Mg5ZnO6 in P31m, at 5 GPa | PBEsol | calculated energy band gap 3.04 eV
NaSbTe2 in R-3m, no. 166, +3.6% strain applied along the [0001] axis | HSE06@PBE | calculated energy band gap 1.18 eV; vs experiment: unstrained NaSbTe2 (alloy, Fm-3m): band gap = 0.47 eV
Re2S3Se in P-3m1, no. 164 | PBE+SOC | calculated energy band gap 0.00 eV
NaO in Immm, no. 71, (010) plane strained biaxially by -1.2% | PBEsol | calculated energy band gap 1.78 eV
LiVO2 in R3m, no. 160 | r2SCAN+rVV10 (remark: doubtful) | calculated energy band gap 0.00 eV
MgZnO2 in P3m1, no. 156, -3% biaxial (10-10) strain at constant perpendicular cell length | PBE0@PBE | calculated energy band gap 5.31 eV; vs experiment: MgZnO2 (alloy, P63mc): band gap = 4.5 eV (film)
ilmenite-type ZnGeO3 in R-3 | PBEsol | calculated energy band gap 2.05 eV
SrGa2TiO6 in R32, no. 155 | LDA | calculated energy band gap 1.88 eV
AlPO4 in P21, no. 4, (010) plane strained biaxially by -3% | HSE06@PBE | calculated energy band gap 7.33 eV; vs experiment: unstrained AlPO4 (phase not stated): optical gap = 8.1 eV
InSe, two-dimensional (2D) nanosheet, in-plane εxx = εyy = +2% | GLLB-SC | calculated energy band gap 2.01 eV
HfTiSi2O8 in Pmmm, -4.5% biaxial strain in the (010) plane, other dimensions held | GLLB-SC | calculated energy band gap 3.45 eV
WZ GaAs, (10-10) plane strained biaxially by +1% | GW (G₀W₀@PBE) | calculated energy band gap 1.11 eV; vs experiment: unstrained GaAs (F-43m): band gap = 1.4 eV (300 K)
PbSi2C3 in P3m1, at 1.5 GPa | HSE06@PBE | calculated energy band gap 1.17 eV
tetragonal perovskite BaTiO3, under uniaxial strain of -3% in the [001] direction, other dimensions fixed | HSE06 | calculated energy band gap 3.23 eV; vs experiment: BaTiO3 (P4mm): band gap = 3.2 eV (undoped)
Ga6N3AsP2 in P31m, no. 157 | LDA | calculated energy band gap 0.00 eV
MgTiS3 in Cm, no. 8 | PBEsol | calculated energy band gap 0.00 eV
Sn5SSe9 in P3m1, no. 156 | HSE06@PBE | calculated energy band gap 0.98 eV
MgZn3S2Se2 in P3m1, -2.25% uniaxial strain along [0001], other dimensions held | HSE06 | calculated energy band gap 2.71 eV
ScGaN2 in P2/m, no. 10 | r2SCAN | calculated energy band gap 1.35 eV
GeH2 in P43212, +1.12% shear strain between [100] and [001] | rev-vdW-DF2 | calculated energy band gap 1.12 eV
δ′-NbN in P63/mmc, no. 194, +2% strain applied along the [0001] axis | optB88-vdW | calculated energy band gap 0.00 eV; vs experiment: unstrained NbN (phase not stated): band gap = 0 eV (a metal, no gap)
HfZrTi2O8 in C2/m, no. 12 | HSE06 | calculated energy band gap 3.59 eV
SnZrS3 in R3m, no. 160 | HSE06@PBE | calculated energy band gap 1.62 eV; vs experiment: SnZrS3 (Pnma): band gap = 1.16 eV (powder, optical measurement)
Cs2IrCl6 in Fm-3m, no. 225 | HSE06 | calculated energy band gap 0.00 eV